{"formula": "rutile GeO2", "xc": "r²SCAN", "calculated band gap [eV]": 2.51, "measured": "band gap 4.68 eV (rutile)"}
{"formula": "KTlO2", "sg": "R3m", "xc": "DD-RSH-CAM", "calculated band gap [eV]": 2.97}
{"formula": "ZrO2", "sg": "P42/nmc", "case": "-2% [001] uniaxial strain", "xc": "r²SCAN", "calculated band gap [eV]": 4.40, "measured": "unstrained ZrO2 (tetragonal, P42/nmc): band gap 5.8 eV"}
{"formula": "VPt5", "sg": "Cmmm", "case": "at the lattice parameters of TiPt5", "xc": "LDA", "calculated band gap [eV]": 0.00}
{"formula": "epsilon-Bi2O3", "xc": "GGA-PBEsol", "calculated band gap [eV]": 2.29, "measured": "Bi2O3 (α, monoclinic, P21/c): band gap 2.8 eV"}
{"formula": "LaBiO2Se", "sg": "P21/m", "xc": "DD-r2SCANH+SOC", "calculated band gap [eV]": 3.10}
{"formula": "Ga2Se2S", "sg": "Cm", "case": "-1.5% biaxial strain in the (100) plane", "xc": "HSE06+D3(BJ)", "calculated band gap [eV]": 1.95}
{"formula": "CaYSb", "sg": "P4/nmm", "case": "at the lattice parameters of CaScSb", "xc": "LAK", "calculated band gap [eV]": 0.00}
{"formula": "TiMo3S4Te4", "sg": "P3m1", "case": "+1% [11-20] uniaxial strain", "xc": "OFR2", "calculated band gap [eV]": 0.00}
{"formula": "L10 VIr", "sg": "P4/mmm", "xc": "GW (G0W0@PBE)", "calculated band gap [eV]": 0.00}
{"formula": "KAsF4", "sg": "C2", "case": "-0.75% biaxial strain parallel to (001)", "xc": "GW (G0W0@r2SCAN)", "calculated band gap [eV]": 8.42}
{"formula": "Rb2AuF", "sg": "R-3m", "xc": "r2SCAN-L", "calculated band gap [eV]": 2.08}
{"formula": "KNa2LaI6", "sg": "R3", "xc": "WC", "calculated band gap [eV]": 3.14}
{"formula": "AlB3AsSb3", "sg": "Pmm2", "xc": "HSE06", "calculated band gap [eV]": 1.13}
{"formula": "KRbCdSnCl6", "sg": "R3", "xc": "HSE06", "calculated band gap [eV]": 3.09}
{"formula": "MgBeZnSe3", "sg": "P3m1", "case": "[1-100], [0001] shear strain component = +2.4%", "xc": "HSE06", "calculated band gap [eV]": 3.20}
{"formula": "Ga4SnBi2Se", "sg": "I-42m", "case": "on the lattice of Ga4SnSb2Se", "xc": "vdW-DF-cx", "calculated band gap [eV]": 0.00}
{"formula": "TaRhAu2", "sg": "P4/mmm", "xc": "MS-PBEl", "calculated band gap [eV]": 0.00}
{"formula": "Zn3InAlSe3S3", "sg": "P1", "xc": "HSE06", "calculated band gap [eV]": 2.67}
{"formula": "MgTiPtIr", "sg": "F-43m", "xc": "BLYP", "calculated band gap [eV]": 0.00}
{"formula": "Cd3Hg3SeTe5", "sg": "Pmm2", "xc": "LDA", "calculated band gap [eV]": 0.00}
{"formula": "Ru7Rh", "sg": "Fm-3m", "xc": "HSE06", "calculated band gap [eV]": 0.00}
{"formula": "Sr2SbSnAs", "sg": "P21/m", "xc": "GGA-PBEsol", "calculated band gap [eV]": 0.26}
{"formula": "MgNb2O6", "sg": "Amm2", "xc": "HISS", "calculated band gap [eV]": 6.06, "measured": "MgNb2O6 (Pbcn): optical gap 4.2 eV (single crystal, 15 K, optical absorption edge)"}